crystal; space group; functional; calculated bandgap [eV]; measured
beta-platinum(II) iodide; -; HSE06 hybrid DFT; 2.16; -
wurtzite AgBr; P63mc; an optimally tuned hybrid with spin-orbit coupling; 3.60; AgBr (Fm-3m): band gap = 2.69 eV (an indirect gap, at 4.2 K, by optical absorption, on a pure crystal)
AlY₂Ge₂; P4/mbm; r2SCAN meta-GGA; 0.00; -
MoWSe₂S₂; P6̄m2; evGW0; 1.07; MoWSe2S2 (alloy, P63/mmc): optical gap = 1.74 eV (nanostructure, UV-Vis absorbance)
SrMgBeAl2N4; P2/m; G0W0 with spin-orbit coupling; 4.51; -
CALYO; I4mm; HSE06 hybrid DFT; 5.14; -
AlBO3; Cc; HSE06 hybrid DFT; 7.53; -
Mg3PdP2; P-4m2; HSE06 hybrid DFT; 0.98; -